First-principles data

Ag₂LiGe (space group Fm3̄m) by PBEsol => lattice constant a 6.301 Å, density 7.840 g/cm³, mean distance to the nearest neighbour 2.728 Å; vs expt.: a = 6.326 Å (diffraction)
Hg₂AgBSe₂S₂ (space group Pmn2₁) by PBEsol => lattice constant a 7.921 Å, lattice constant b 6.751 Å, lattice constant c 6.513 Å, density 7.074 g/cm³, mean distance to the nearest neighbour 2.183 Å
triiron aluminide (space group Fm3̄m) by r2SCAN => lattice constant a 5.786 Å, density 6.669 g/cm³, mean distance to the nearest neighbour 2.506 Å; vs expt.: a = 5.792 Å (BiF3 type (D03)), density = 6.7 g/cm³
HfSnO4 (space group I-4m2), +1.6% biaxial strain in the (110) plane by r2SCAN => lattice constant a 3.953 Å, lattice constant c 10.75 Å, density 7.144 g/cm³, mean distance to the nearest neighbour 2.052 Å, shortest distance from Hf to its first shell of neighbours 2.055 Å, longest distance from Hf to its first shell of neighbours 2.147 Å
wurtzite CdS (space group P63mc), +3% biaxial strain in the (0001) plane by r2SCAN => lattice constant a 4.293 Å, lattice constant c 6.573 Å, density 4.574 g/cm³, mean distance to the nearest neighbour 2.570 Å, shortest distance from Cd to its first shell of neighbours 2.570 Å, longest distance from Cd to its first shell of neighbours 2.580 Å; vs expt.: unstrained CdS (P63mc): density = 4.82 g/cm³ (300 K); unstrained CdS (wurtzite, P63mc): a = 4.137, c = 6.717 Å
TiSn3S3Se5 (space group P3m1) by rVV10 => lattice constant a 3.787 Å, lattice constant c 23.95 Å, density 4.997 g/cm³, mean distance to the nearest neighbour 2.661 Å, shortest distance from S to its first shell of neighbours 2.493 Å, longest distance from S to its first shell of neighbours 2.644 Å
copper selenophosphate (space group P4̄3m) by r2SCAN => lattice constant a 5.473 Å, density 5.443 g/cm³, mean distance to the nearest neighbour 2.347 Å
hafnium pyrovanadate (space group Pa3̄) by r2SCAN => lattice constant a 8.873 Å, density 3.731 g/cm³, mean distance to the nearest neighbour 1.730 Å; vs expt.: a = 8.753 Å (diffraction)
RbSc2Cl7 (space group Cmmm), +1.5% biaxial strain in the (001) plane by r2SCAN => lattice constant a 8.195 Å, lattice constant b 13.32 Å, lattice constant c 4.969 Å, density 2.593 g/cm³, mean distance to the nearest neighbour 2.659 Å, shortest distance from Rb to its first shell of neighbours 3.496 Å
YLiS₂ (space group P4/mmm) by r2SCAN => lattice constant a 3.910 Å, lattice constant c 5.298 Å, density 3.280 g/cm³, mean distance to the nearest neighbour 2.649 Å
Ag₅Sr (space group F4̄3m), 0.5 GPa by r2SCAN => lattice constant a 7.922 Å, density 8.376 g/cm³, mean distance to the nearest neighbour 2.951 Å, shortest distance from Sr to its first shell of neighbours 3.286 Å, longest distance from Sr to its first shell of neighbours 3.430 Å, change in volume -0.702 %; vs expt.: Ag5Sr (hexagonal, P6/mmm) at ambient pressure: density = 8.16 g/cm³
Ge3Si2 (space group R-3m), +4.5% biaxial strain in the (0001) plane by r2SCAN => lattice constant a 4.118 Å, lattice constant c 47.56 Å, density 3.909 g/cm³, mean distance to the nearest neighbour 2.420 Å, shortest distance from Ge to its first shell of neighbours 2.404 Å, longest distance from Ge to its first shell of neighbours 2.504 Å
LaSbS₂F₂ (space group Pmn2₁), +2.25% equibiaxial strain in (001) by r2SCAN => lattice constant a 4.055 Å, lattice constant b 7.118 Å, lattice constant c 8.405 Å, density 4.967 g/cm³, mean distance to the nearest neighbour 2.434 Å, longest distance from La to its first shell of neighbours 2.393 Å
Al₄AgNi₂Ru (space group P4/mmm) by r2SCAN => lattice constant a 4.194 Å, lattice constant c 5.986 Å, density 6.848 g/cm³, mean distance to the nearest neighbour 2.556 Å
1T-MnSe2 (space group P-3m1), +0.75% biaxial strain in the (0001) plane by r2SCAN+rVV10 => lattice constant a 3.599 Å, lattice constant c 5.611 Å, density 5.616 g/cm³, mean distance to the nearest neighbour 2.492 Å, shortest distance from Se to its first shell of neighbours 2.492 Å, longest distance from Se to its first shell of neighbours 2.492 Å
PtIr₂Ti₃ (space group P4/mmm) by r2SCAN => lattice constant a 2.888 Å, lattice constant c 10.83 Å, density 13.30 g/cm³, mean distance to the nearest neighbour 2.708 Å, shortest distance from Pt to its first shell of neighbours 2.796 Å, longest distance from Pt to its first shell of neighbours 2.888 Å